Computed values

Compound; Symmetry; System; measured; Functional; Remark; Result
PtS₂Se₂V; -; two-dimensional structure; -; PBE; -; "N(E) within ~0.2 eV of EF 0.368 states/eV per atom; spin polarisation in the vicinity of the Fermi level 82.71 %; highest spin magnetic moment among all atomic sites 1.153 μ_B"
monoclinic SSe₇W₄; Pm, monoclinic; +1.2% shear strain between [010] and [001]; -; GFN1-xTB (tight binding); doubtful; effective mass of electrons 0.58 m0
orthorhombic CuPdSn₈; C222, orthorhombic; -1.2% uniaxial strain along [100]; -; PBE+SOC; -; N(E) within ~0.2 eV of EF 0.400 states/eV per atom
rhombohedral MnO; R3̄m, rhombohedral; -1.5% biaxial strain in the (0001) plane, other dimensions held; unstrained MnO (R-3m): ordered moment 4.61 μB (for Mn, 2 K, neutron powder diffraction); r2SCAN; -; "directionally averaged hole effective mass (harmonic mean) 0.817 m0; highest spin magnetic moment among all atomic sites 4.408 μ_B"
B2NSb; P-6m2; -; -; rVV10; -; mean atomic volume 16.4 A^3/atom
trigonal Fe₃GeNi₆Si₂; P3̄m1, trigonal; -; -; MACE-MPA-0 (machine-learned potential); -; mean atomic volume 11.7 A^3/atom
pyrophanite (MnO₃Ti); -; -; -; rSCAN; -; magnetization M 0.00 μB/atom
rhombohedral GaLuO₃; R3̄, rhombohedral; -; -; HSEsol; -; computed minimum direct band gap 5.765 eV